With PET-OMAD-S (machine-learned potential), we obtain for the (010) surface of Ga2GeSiO7 [Cm] (4.1 Å film) a surface energy of 1.70 J/m².

Experimentally, MnPtSb (F-43m) has an ordered moment of 4.02 μB (for Mn, the spin part alone, by x-ray magnetic circular dichroism). With LAK, we obtain for half-Heusler MnPtSb a density of states within about 0.4 eV of the Fermi level of 0.306 states/eV per atom, a spin polarisation near the Fermi level of 48.49 % and a largest spin moment on one atom of 4.180 μB.

With HSEsol, we obtain for the (311) facet of antifluorite magnesium germanide [Fm-3m, no. 225] (5.8 Å film) a work function of 4.21 eV.

Experimentally, undoped GaF3 (R-3c) has a band gap of 9.8 eV. With HSE06@PBE, we obtain for a neutral Ga vacancy in GaF3 [R-3c] (32-atom cell) a calculated widest gap near the Fermi level of 3.521 eV, a calculated gap between filled and empty levels of 2.433 eV, a net spin moment of the cell of 3 μB and a largest spin moment on one atom of 0.369 μB.